Simulation summary

| Formula | Space group | System | Theory | Result | measured |
|---|---|---|---|---|---|
| pyrite FeS2 | Pa-3 | - | PBEsol | cell length a 5.328 Å; density ρ 5.268 g/cm^3; average nearest-neighbor distance ⟨d_NN⟩ 2.191 Å | a = 5.4 Å (pyrite, polycrystal, natural mineral in ore, XRD Rietveld refinement), density 5.02 g/cm³ (pyrite) |
| rock-salt SrSe | Fm-3m | at 8 GPa | PBEsol | Poisson's ratio (Voigt–Reuss–Hill average) 0.294; v_L (polycrystal) 4.898 km/s; polycrystalline transverse sound velocity 2.645 km/s; Debye temperature Θ_D from the average sound velocity 296.7 K | - |
| Cu1 Ru2 | P-3m1 | - | r²SCAN+rVV10 | density of states within about 0.2 eV of the Fermi energy 1.068 states/eV per atom; average Fermi velocity 4.178 10⁵ m/s | - |
| Be2 Mg1 N2 | P-3m1 | uniaxial strain ∥ [0001]: -1% | LDA | calculated band gap 4.16 eV | - |
| Zn4SeS3 | P-43m | - | PET-OMAD-S (machine-learned potential) | polycrystalline transverse sound velocity 2.661 km/s; Debye temperature Θ_D from the average sound velocity 326.4 K | - |
| B2AsN | P-4m2 | - | HSE06+D3(BJ) | calculated band gap 0.61 eV | - |
| C2 Si1 Ti1 | P3m1 | - | PBEsol | calculated band gap 1.03 eV | - |
| β-Sn | - | biaxially strained by +1.6% in the (001) plane | WC | calculated band gap 0.00 eV | unstrained Sn (I41/amd): band gap 0 eV (a metal, no gap) |
| Ag1 Rh1 Ru1 Ti1 | F-43m | - | r2SCAN | density of states within about 0.2 eV of the Fermi energy 1.255 states/eV per atom; average Fermi velocity 2.377 10⁵ m/s | - |
| In1 Sb1 | Pm-3m | in the unit cell of RhIn | PBE | calculated band gap 0.00 eV | unstrained In1 Sb1 (zincblende, F-43m): band gap 0.17 eV (300 K) |
| Rb1 S2 Y1 | R-3m | biaxially strained by -0.8% in the (0001) plane | SevenNet-l3i5 (machine-learned potential) | cell volume per atom 27.5 Å³/atom | unstrained Rb1 S2 Y1 (R-3m): volume 26.95 Å³/atom (302 K, diffraction) |
| AlBNAs | R3m | -3% uniaxial strain along [0001] | HSE06 | calculated band gap 1.21 eV | - |